GdScTe2 (R-3m) by DFT-PBEsol -> formation energy -1.31 eV per atom
Zr$_{2}$NbWC$_{4}$ (C2/m) by PET-OMat-S (machine-learned potential) -> formation energy -0.61 eV per atom
Mg$_{3}$O$_{2}$Te (P-3m1) by DFT-PBE -> formation energy -1.63 eV per atom
quartz-type germanium dioxide by DFT (r2SCAN) (remark: doubtful: it includes the strain energy of another functional's geometry) -> formation energy -1.74 eV per atom; vs experiment: formation enthalpy = -550 kJ/mol (298 K, thermochemical tables)